{"formula": "monoclinic SrY₄Se₅", "sg": "C2/m", "xc": "PET-OMat-S (machine-learned potential)", "atomic volume [Å³/atom]": 25}
{"formula": "Ba5RhAu2", "sg": "Pbam", "xc": "PET-OMAD-S (machine-learned potential)", "atomic volume [Å³/atom]": 35}
{"formula": "tetragonal LaTeSe₂O", "sg": "P4/nmm", "xc": "SevenNet-0 (machine-learned potential)", "atomic volume [Å³/atom]": 25}
{"formula": "rhombohedral Rb₅AgAs₂", "sg": "R3̄m", "xc": "HSE", "atomic volume [Å³/atom]": 37}
{"formula": "monoclinic Eu₂CN₂Cl₂", "sg": "C2/m", "xc": "GGA-PBEsol", "atomic volume [Å³/atom]": 20, "lab value": "volume = 20.79 Å³/atom (diffraction)"}
{"formula": "Nb2VNi", "sg": "Ama2", "xc": "GGA-PBEsol", "atomic volume [Å³/atom]": 15}
{"formula": "Ca2IrPtSn4", "sg": "Amm2", "xc": "SevenNet-l3i5 (machine-learned potential)", "atomic volume [Å³/atom]": 23}
{"formula": "CuGaBr4", "sg": "C2", "xc": "GGA-PBEsol", "atomic volume [Å³/atom]": 29}
{"formula": "PdIn4", "sg": "P4/nbm", "xc": "CHGNet 0.3.0 (machine-learned potential)", "atomic volume [Å³/atom]": 24}
{"formula": "orthorhombic Ba₃SnTe₄", "sg": "Pmm2", "xc": "GGA-PBEsol", "atomic volume [Å³/atom]": 40}
{"formula": "La3PdGe3", "sg": "Imm2", "xc": "r²SCAN", "atomic volume [Å³/atom]": 26}
{"formula": "orthorhombic Ag₂PO₄", "sg": "Fddd", "xc": "GGA-PBEsol", "atomic volume [Å³/atom]": 13}